First-principles data

Compound & Symmetry & System & Method & Remark & Result & experiment \\
\hline
Hf₃Zr₅N₈ & P3m1, no. 156 & - & MACE-MPA-0 (machine-learned potential) & - & lowest zone-center optical phonon frequency (negative if imaginary) 51.18 1/cm & - \\
rutile niobium(IV) oxide & - & - & DFT-PBEsol & - & mass per unit volume 5.929 g cm⁻³; mean nearest-neighbour distance 2.013 Å; a 4.923 Å; c 2.887 Å; mean bond length between the Nb site and its 6 nearest neighbours 2.044 Å & density 5.9 g/cm³ (rutile type), a = 4.84 Å (rutile) \\
MgCdSTe & R3m & +0.5% biaxial strain in the (11-20) plane & DFT-PBE & doubtful & static dielectric constant 10 & - \\
MnTi₂O₄ spinel & - & +1.5% [110] uniaxial strain, lateral dimensions fixed & DFT-PBEsol & - & net magnetization 0.5 μ_B/atom & - \\
TiZr₂S₆ & Immm, no. 71 & - & DFT-PBE & - & mass per unit volume 3.989 g cm⁻³; mean nearest-neighbour distance 2.593 Å; a 4.614 Å; unit cell dimension b 6.214 Å; c 12.28 Å; mean bond length between the S site and its 10 nearest neighbours 2.929 Å & - \\
R8 Si & R-3 & - & RPBE & without LO-TO splitting & top zone-centre optical mode 464 1/cm & Si (diamond, Fd-3m): highest zone-centre phonon 15.56 THz (Raman spectroscopy) \\
BaAs2 & P6/mmm & - & DFT (LDA) & - & atomic volume 27 A^3/atom & BaAs2 (Pc): volume 28.99 Å³/atom (diffraction) \\
4H-carborundum & - & under biaxial strain of +1% in the (0001) plane, other dimensions fixed & DFT-PBEsol & - & static dielectric constant 11 & unstrained SiC (4H, P63mc): static permittivity 9.7 (300 K) \\
thenardite (anhydrous sodium sulfate) & - & uniaxial strain ε = +3% along [100] & DFT (LDA) & - & elastic strain energy 2.375 meV atom⁻¹; axial stress under uniaxial loading (tensile positive) 2.225 GPa & - \\
SnGeSSe & P2₁/m, no. 11 & - & DFT-r2SCAN & - & computed E_g^dir 1.108 eV & - \\
KTl2AsO4 & I-42m & - & PBE+D3(BJ) & - & hole conductivity effective mass (directional harmonic mean) 0.396 m_0 & - \\
MnCuCd₂ & P4/mmm, no. 123 & +2.4% (001) biaxial strain & MACE-MPA-0 (machine-learned potential) & - & elastic strain energy 3.083 meV atom⁻¹; half-trace of the in-plane stress tensor (compression negative) 1.053 GPa & - \\
RuAl (ruthenium monoaluminide) & P6̄m2, no. 187 & - & DFT-PBEsol & - & mass per unit volume 7.749 g cm⁻³; mean nearest-neighbour distance 2.546 Å; a 2.859 Å; c 3.875 Å; mean bond length between the Al site and its 12 nearest neighbours 2.702 Å & RuAl (CsCl type (B2), Pm-3m): density 7.87 g/cm³ (theoretical density) \\
ScTaPd6 & P4/mmm & +1.5% uniaxial strain along [110] & DFT-PBE & doubtful & electronic DOS in a window of about ±0.2 eV centered on the Fermi energy 0.249 states/eV per atom & - \\
AlB2-type yttrium diboride & - & uniaxial strain ε = -3% along [112̄0] & DFT (LDA) & - & electronic DOS in a window of about ±0.2 eV centered on the Fermi energy 0.371 states/eV per atom; average Fermi velocity 5.619 10⁵ m/s; elastic strain energy 13.24 meV atom⁻¹; axial stress under uniaxial loading (tensile positive) -11.75 GPa & - \\
IrCo₂Pt & C2/m, no. 12 & -1% (001) biaxial strain & DFT-PBEsol & - & a 8.459 Å; unit cell dimension b 2.620 Å; c 4.630 Å; mass per unit volume 16.60 g cm⁻³; mean nearest-neighbour distance 2.568 Å; shortest Pt nearest-neighbour distance 2.601 Å & - \\
η2-AlCu & C2/m, no. 12 & -1.2% (100) biaxial strain & EAM (force field) & - & atomic volume 13 A^3/atom & unstrained AlCu (C2/m): volume 14.03 Å³/atom (diffraction) \\
AlInC₃N₆ & R3c, no. 161 & - & DFT (LDA) & - & computed E_g^dir 2.263 eV & - \\
Al₂S₃ (aluminium sulphide) & R3̄c, no. 167 & -1.5% (0001) biaxial strain & DFT-PBE & without LO-TO splitting & top zone-centre optical mode 409 1/cm & - \\
MgAgAs-type HoAuSn & - & - & DFT-PBEsol & - & net magnetization 1.2 μ_B/atom & - \\
MnInAl & Fmmm, no. 69 & -1.6% (010) biaxial strain & DFT-PBEsol & - & computed energy gap 0.0 eV & - \\
TiSn2S3Se3 & P3m1 & - & HSEsol & doubtful: the step to a band edge, which was taken from another method's bands, may not hold here & computed energy gap 0.9 eV & - \\
Mg2LaCo9 & R-3m & - & PET-OMat-S (machine-learned potential) & - & incompressibility 111 GPa & - \\
GaBNAs & P-6m2 & on the lattice of AlBNAs & PET-MAD-S 1.6+D3(BJ) (machine-learned potential) & without LO-TO splitting & top zone-centre optical mode 952 1/cm & - \\
TiMo2ReS8 & P3m1 & +2% biaxial strain in the (0001) plane & PBE+D3(BJ) & - & relative change in the (0001) interplanar spacing -0.601 % & - \\
PbSrZrSnO₆ & P4/mmm, no. 123 & pressurized to 7.5 GPa & DFT-PBEsol & - & relative volume variation -4.108 % & - \\
Ta3Nb3Sn2 & Pmm2 & - & DFT-PBE & - & computed energy gap 0.0 eV & - \\
KSrZrBiO6 & F-43m & - & HSE06@PBE & - & computed energy gap 2.9 eV & - \\
Mn2GaAl & Pmmm & spins ferromagnetic & DFT (LDA) & - & net magnetization 1.2 μ_B/atom & - \\
In6Sn & C2/m & +1.5% biaxial strain in the (001) plane & SCAN & doubtful: the k-mesh, or the interpolation on it, may be too coarse & electronic DOS in a window of about ±0.2 eV centered on the Fermi energy 0.422 states/eV per atom & - \\
Mo₂S₃ (molybdenum(III) sulfide) & P2₁/m, no. 11 & +2.4% (100) biaxial strain & DFT-PBE & - & a 6.082 Å; unit cell dimension b 3.283 Å; c 8.878 Å; mass per unit volume 5.554 g cm⁻³; mean nearest-neighbour distance 2.393 Å; shortest Mo nearest-neighbour distance 2.332 Å & unstrained Mo2S3 (P21/m): density 5.806 g/cm³ (x-ray) \\
InGaSb₂ & P3m1, no. 156 & +2% (0001) biaxial strain & CHGNet 0.3.0 (machine-learned potential) & - & lowest zone-center optical phonon frequency (negative if imaginary) 29.64 1/cm & - \\